Computed values

Within PBE0, GaTaC₂ (P6₃mc) (keeping the GaVC₂ lattice) is found to have a theoretical smallest direct gap of 2.506 eV.
Within DFT (LDA), B20 ruthenium monosilicide (under biaxial strain of +3.6% in the (001) plane, other dimensions fixed) (remark: doubtful: the gap is so narrow that the bands may be crossed or inverted) is found to have a theoretical smallest direct gap of 0.268 eV. As measured, unstrained RuSi (P213) has a band gap of 0.31 eV (activated resistivity).
Within DFT (PBE), Mg2TiSiO6 (R3) is found to have a theoretical smallest direct gap of 3.416 eV.
Within r2SCAN+D3(BJ), SrZn$_2$Sb$_2$ (P$\bar{3}$m1, No. 164) (at p = 4 GPa) (remark: doubtful: the gap is so narrow that the bands may be crossed or inverted) is found to have a theoretical smallest direct gap of 0.097 eV. Measurements on SrZn2Sb2 (P-3m1) at ambient pressure find a band gap of 0.27 eV (polycrystal, thermal gap from the Seebeck maximum).
Within MS2, Sc2GeTiO7 (Cm) (on the lattice of Sc2GeSiO7) is found to have a theoretical smallest direct gap of 4.920 eV.
Within DFT (PBEsol), ZrSi$_3$O$_8$ (C2, No. 5) is found to have a theoretical smallest direct gap of 5.261 eV.
Cd6STe5 (Cm) was studied in HSE06@PBE, where its theoretical smallest direct gap equals 1.104 eV.
Within PBE0, Ti2SnO6 (C2) (-1% biaxial strain in the (001) plane) is found to have a theoretical smallest direct gap of 6.098 eV.
Ga2AlAs2Sb (I-4m2) was studied in GW (G₀W₀@PBE), where its theoretical smallest direct gap equals 0.855 eV.
Within PBE+D3(BJ), GeSi$_2$N$_4$ (Cc, No. 9) (uniaxially strained by -2.4% along [010], zero transverse strain) is found to have a theoretical smallest direct gap of 3.606 eV.
Within HSE06@PBE, Mg$_2$Sb$_3$AsO$_{12}$ (Cmm2, No. 35) is found to have a theoretical smallest direct gap of 2.979 eV.
Within PBE0, WSTe (P-3m1) (-0.75% biaxial strain in the (0001) plane) is found to have a theoretical smallest direct gap of 2.757 eV.
Within DFT (r2SCAN), Sc4GaN5 (R-3m) (on the lattice of Sc4InN5) is found to have a theoretical smallest direct gap of 1.784 eV.
Within HSE06@PBE, In$_2$Au$_2$O$_3$S$_3$ (C2, No. 5) ((100) biaxial strain, ε = -2%) is found to have a theoretical smallest direct gap of 1.750 eV.
hafnium titanate (I4$_1$/amd, No. 141) was studied in DFT (PBE), where its theoretical smallest direct gap equals 3.440 eV.
Sc$_5$AlN$_6$ (C2/m, No. 12) ((001) biaxial strain, ε = -0.5%) was studied in DFT (PBEsol) (remark: doubtful: the gap is so narrow that the bands may be crossed or inverted), where its theoretical smallest direct gap equals 0.617 eV.
Al4Te2SeS (P3m1) (-3% biaxial strain in the (0001) plane) was studied in B3PW91, where its theoretical smallest direct gap equals 2.494 eV.
Within HSE06@PBE, BiPF$_{10}$ (P$\bar{1}$, No. 2) is found to have a theoretical smallest direct gap of 3.925 eV.
w-aluminum nitride (-0.8% [0001] uniaxial strain) was studied in hybrid DFT (HSE06), where its theoretical smallest direct gap equals 5.353 eV. Measurements on unstrained AlN (P63mc) find a band gap of 6.02 eV.
SiGe$_3$S$_8$ (C2, No. 5) was studied in DFT (PBEsol), where its theoretical smallest direct gap equals 2.129 eV.
Within GW (G₀W₀@PBE), yttrium tantalate (P$\bar{4}$m2, No. 115) is found to have a theoretical smallest direct gap of 4.218 eV. In the lab, YTaO4 (C2/c) shows a band gap of 5.0 eV (transmittance).
Within DFT (PBE), MgLu$_2$O$_4$ (I4/mmm, No. 139) is found to have a theoretical smallest direct gap of 3.474 eV.
Li$_2$VNbO$_6$ (R3, No. 146) was studied in HSEsol, where its theoretical smallest direct gap equals 4.033 eV.
Within HSE06@PBE, SnGeBi4Te8 (C2/m) is found to have a theoretical smallest direct gap of 0.689 eV.